Calculated properties

When CsRb₃Au₄ [R3̄m] is calculated with r²SCAN, the electron density of states mass is 0.67 m_e, the effective density of conduction states at 300 K is 1.4e+19 per cm³, the distance to the next conduction band is 2.01 eV, the hole mass is 0.21 m_e, the hole density of states mass is 0.20 m_e and the effective density of valence states at 300 K is 2.3e+18 per cm³. We ran r²SCAN on Mg₄NiRh [I422] and found that its plasma frequency is 5.71 eV, its rms Fermi velocity is 7.88 ×10⁵ m/s, its resistivity times mean free path is 12.2 ×10⁻¹⁶ Ω m², its lowest plasma frequency is 4.52 eV, its highest plasma frequency is 6.22 eV and its resistivity times mean free path along best axis is 10.4 ×10⁻¹⁶ Ω m². When Nb₃V₃Rh₂ [R32] is calculated with r²SCAN, the mean Bader basin volume (Nb) is 15.2 Å³, the mean Bader basin volume (V) is 11.5 Å³ and the mean Bader basin volume (Rh) is 21.0 Å³. When CaV₄O₁₀ [Pmm2] is calculated with r2SCAN+U, the largest spin moment within a sphere is 0.69 μB and the best other order less best altermagnet is -2.5 meV per magnetic atom. We ran r²SCAN on KTc(SO₄)₂ [R3̄] and found that its magnetic moment is 0.17 μB/atom. When Ti3MnGa2C2 [P3m1] is calculated with r²SCAN, the states at the Fermi level is 0.56 per eV per atom. We ran r²SCAN on Ca₈Cu₂In [C2/m] and found that its permittivity at 633 nm (ε1) is -7.8 and its permittivity at 633 nm (ε2) is 9.3. When Ba₃Pt₂Zn₂As₄ [P3̄m1] is calculated with r2SCAN+rVV10, the unscreened plasma energy of free electrons is 3.27 eV, the least unscreened plasma energy over polarisations is 0.26 eV, the lowest plasmon is 11.91 eV, the sunlight absorbed by an opaque piece is 60 %, the daylight through a 10 nm film is 47 % and the width of hyperbolic range is 0.41 eV. We ran r2SCAN + SOC on LiHf₂N₃ [Cmcm] and found that its r2SCAN gap with the coupling is 0.93 eV. When Nb₄Mo₂Ga₃C₃ [C2/c] is calculated with r²SCAN, the volume is 14.0 Å³/atom. When CsTl2PbBr5 [Immm] is calculated with r2SCAN+rVV10, the nearest neighbours (Pb–Br) is 2.85 Å, the nearest neighbours (Tl–Br) is 3.15 Å and the nearest neighbours (Cs–Br) is 3.96 Å. We ran r²SCAN on K3Sb(NO3)3F3 [Cmc21] and found that its density is 2.81 g/cm³. We ran r2SCAN+rVV10 on SnGe₃Se₄ [Pm] and found that its calculated least direct gap slope with log volume is 1.77 eV and its hydrostatic bulk modulus is 26.7 GPa. We ran r²SCAN on CaIrSb [Pnma] and found that its nearest neighbours (Ir–Sb) is 2.65 Å and its nearest neighbours (Ca–Ir) is 3.07 Å. When YSc₂Ni₄Ge₄ [Immm] is calculated with r²SCAN, the interband ε2 (0.5 eV) is 23, the interband ε2 (0.75 eV) is 18, the interband ε2 (1 eV) is 18, the interband ε2 (1.25 eV) is 25, the interband ε2 (1.5 eV) is 19 and the interband ε2 (2 eV) is 20. When Sc₂Ir₂GaAl₃ [Cm] is calculated with r²SCAN, the electrons per atom (filled shells, Sc 3d) is 1.7, the band centre from the Fermi level (filled shells, Sc 3d) is -2.23 eV, the electrons per atom (filled shells, Ir 5d) is 8.2, the band centre from the Fermi level (filled shells, Ir 5d) is -3.04 eV, the electrons per atom (filled shells, Ga 4s) is 1.1 and the band centre from the Fermi level (filled shells, Ga 4s) is -6.94 eV. When face-centered cubic potassium is calculated with r²SCAN, the bulk modulus is 3 GPa. Measurements on K (Im-3m) find a bulk modulus of 3.2 GPa (experimental value quoted from Kittel's table). When Ba₂FeTeO₆ [I4/mmm] is calculated with r2SCAN+U, the mean Bader basin volume (Ba) is 21.5 Å³, the mean Bader basin volume (Fe) is 9.5 Å³, the mean Bader basin volume (Te) is 8.4 Å³ and the mean Bader basin volume (O) is 12.8 Å³. We ran r²SCAN on La₅Si₃ [I4/mcm] and found that its density is 5.71 g/cm³. As measured, it has a density of 5.828 g/cm³ (X-ray). We ran r²SCAN on Ni₅PdB₂ [Immm] and found that its formation energy is -0.15 eV/atom. When SrCeEuNbO₆ [P1̄] is calculated with r2SCAN+U, the magnetic moment is 0.80 μB/atom. When 119Sn Mössbauer spectroscopy of La₃NiPt₂Sn₃ [P6̄2m] is calculated with r²SCAN, the isomer shift against CaSnO3 or SnO2 (Sn) is 1.89 mm/s, the quadrupole splitting (Sn) is -0.74 mm/s, the field gradient Vzz (Sn) is 8.40 ×10²¹ V/m² and the field gradient's asymmetry (Sn) is 0.64. When Rb4LaNd3Se8 [R-3m] is calculated with r2SCAN+rVV10 shifted to the HSE06 gap, the refractive index at 589 nm (across c) is 2.48 and the refractive index at 589 nm (along c) is 2.31. When KCdSb [Pnma] is calculated with r2SCAN+rVV10, the nearest neighbours (Cd–Sb) is 2.94 Å and the nearest neighbours (K–Cd) is 3.45 Å.